ordered In₀.₈Al₀.₂N [R3̄m]
functional: DFT-PBE
volume per atom: 12.1 Å³ per atom

TlGaTe2 [I4/mcm]
functional: DFT (r2SCAN)
volume per atom: 31.5 Å³ per atom
observed: volume = 30.48 Å³/atom (diffraction)

WS₂ [P6₃/mmc], (0001)-plane biaxial strain: -1.5%
functional: PBE+D3(BJ)
volume per atom: 17.0 Å³ per atom
observed: unstrained WS2 (P63/mmc): volume = 17.68 Å³/atom (diffraction)

La₃Ti₂N₃O₄ [I4̄m2]
functional: DFT-PBEsol
volume per atom: 13.0 Å³ per atom

SnSi7 [Pmm2], at 2 GPa
functional: PET-MAD-S 1.6 (machine-learned potential)
volume per atom: 21.2 Å³ per atom

AgIn₂Sn [Cmmm]
functional: PET-OMat-S (machine-learned potential)
remark: doubtful: it relaxed to a cell whose proportions differ from the given one's by over 8%
volume per atom: 25.1 Å³ per atom

LaLuO₃ [Pnma], (010)-plane biaxial strain: -0.8%
functional: DFT-PBEsol
volume per atom: 14.3 Å³ per atom

SiGe [Pmma], +2.4% biaxial strain in the (100) plane
functional: r²SCAN+rVV10
volume per atom: 22.1 Å³ per atom

In₄PAs₂Sb [P3m1], P3m1 ordered phase, 20% dissimilar pairs
functional: GFN1-xTB (tight binding)
volume per atom: 29.1 Å³ per atom

Li3La [Pm-3m]
functional: DFT-PBEsol
volume per atom: 26.3 Å³ per atom

NbRu [R3̄m]
functional: DFT-PBE
volume per atom: 16.1 Å³ per atom
observed: NbRu (P4/mmm): volume = 15.88 Å³/atom (diffraction)

rock-salt GeC [Fm-3m]
functional: GFN1-xTB (tight binding)
volume per atom: 10.6 Å³ per atom

BiSbAs₂O₈ [Pm]
functional: rVV10
volume per atom: 15.1 Å³ per atom

Pt6AgIn [P4/mmm], -2% biaxial strain in the (110) plane
functional: MACE-MPA-0 (machine-learned potential)
volume per atom: 16.0 Å³ per atom

L12 Pt3In [Pm-3m]
functional: DFT (LDA)
volume per atom: 15.6 Å³ per atom
observed: volume = 15.86 Å³/atom (diffraction)

CsNbS₃ [Pm3̄m]
functional: DFT (r2SCAN)
volume per atom: 23.9 Å³ per atom

Sr₂HfMnO₆ [P4/mmm], at a pressure of 10 GPa
functional: DFT-PBEsol
remark: not the ground state
volume per atom: 11.8 Å³ per atom

RhRu₂ [P3̄m1]
functional: MACE-MPA-0 (machine-learned potential)
volume per atom: 14.1 Å³ per atom

GeSi₁₃ [Cm], (001)-plane biaxial strain: -4.5%
functional: DFT-PBEsol
volume per atom: 19.1 Å³ per atom

L12 FeNi3 [Pm-3m]
functional: PET-OMat-S (machine-learned potential)
volume per atom: 11.0 Å³ per atom
observed: volume = 11.14 Å³/atom (diffraction)

Sn₆Ge₅Si [Cm]
functional: r²SCAN+SOC
volume per atom: 28.5 Å³ per atom

Ga₂PN [P4̄m2], at a pressure of 2 GPa
functional: MACE-MPA-0 (machine-learned potential)
volume per atom: 15.7 Å³ per atom

Zr₂GeO₆ [P3̄m1]
functional: DFT (r2SCAN)
volume per atom: 10.4 Å³ per atom

NaMgAs [P4/nmm], -1.5% uniaxial strain along [001]
functional: revPBE
volume per atom: 24.1 Å³ per atom
observed: unstrained NaMgAs (P4/nmm): volume = 23.26 Å³/atom (diffraction)

SrPbSnTiO₆ [I4̄], (100)-plane biaxial strain: +1.5%
functional: PET-OMat-S (machine-learned potential)
volume per atom: 13.4 Å³ per atom

InVO4 [I41/a]
functional: MACE-MPA-0 (machine-learned potential)
volume per atom: 11.5 Å³ per atom
observed: InVO4 (Cmcm): volume = 13.53 Å³/atom (diffraction)

LiCuIn₂Se₄ [I4̄]
functional: DFT (r2SCAN)
volume per atom: 25.3 Å³ per atom

TiZrGe [Cmcm], -1.2% biaxial strain in the (001) plane
functional: DFT-PBEsol
volume per atom: 17.6 Å³ per atom

rock salt CrN [Fm3̄m], -3% strain applied along the [111] axis
functional: DFT-PBEsol
remark: not the ground state
volume per atom: 8.3 Å³ per atom
observed: unstrained CrN (Fm-3m): volume = 8.92 Å³/atom (diffraction)

ordered Hf₀.₅Zr₀.₅ [P6̄m2], (0001)-plane biaxial strain: -4.5%
functional: PET-OMAD-S (machine-learned potential)
volume per atom: 21.0 Å³ per atom

ScGe₂SbTe₅ [P3m1], (0001)-plane biaxial strain: +1%
functional: rev-vdW-DF2
volume per atom: 29.5 Å³ per atom

monoclinic NiTi
functional: PET-MAD-S 1.6 (machine-learned potential)
volume per atom: 13.6 Å³ per atom
observed: volume = 13.70 Å³/atom (diffraction)